Computed values

Crystal  Space group  System  Method  Remark  Result  observed
Pb3NbTi2Mg6  C2/m, no. 12  -  MACE-MPA-0 (machine-learned potential)  without LO-TO splitting  highest zone-center phonon frequency 259 cm⁻¹  -
Mg2PN3  Cmc21, no. 36  +0.5% uniaxial strain along [001]  r²SCAN+D3(BJ)  without LO-TO splitting  highest zone-center phonon frequency 1014 cm⁻¹  -
VZr4HfN6  P3m1, no. 156  -  PET-OMat-S (machine-learned potential)  not the ground state; without LO-TO splitting  highest zone-center phonon frequency 519 cm⁻¹  -
BaSe3  P4/mbm, no. 127  -  r²SCAN+D3(BJ)-ATM+SOC  -  theoretical smallest direct gap 1.215 eV  BaSe3 (P-421m): smallest direct gap = 1.7 eV (powder, optical absorption edge)
half-Heusler IrTiAs  -  -  DFT (LDA)  -  formation energy -0.83 eV per atom  -
RuBaAs  P4/nmm, no. 129  -2% biaxial strain in the (001) plane  PET-OMat-S (machine-learned potential)  without LO-TO splitting  highest zone-center phonon frequency 264 cm⁻¹  -
In5PSb4  R3m, no. 160  -  DFT-PBEsol  -  elastic Debye temperature 204.0 K  -
Zn3FeZr2  R-3m, no. 166  -  DFT-r2SCAN  -  density of states within about 0.4 eV of the Fermi level 0.658 states/eV per atom; largest spin moment on one atom 2.593 μB  -
SrBeSbH  P3m1  +3% uniaxial strain along [0001], other dimensions held  DD-PBE0  -  theoretical band gap 1.95 eV  -
SnNaAs  P3m1, no. 156  -  WC  -  formation energy -0.32 eV per atom  -
δ-Pd2Al3  P-3m1  at 3 GPa  DFT (LDA)  -  theoretical band gap 0.00 eV  -
V2ZrScSb2  I4mm, no. 107  -  SCAN+rVV10  -  density of states within about 0.2 eV of the Fermi level 0.488 states/eV per atom  -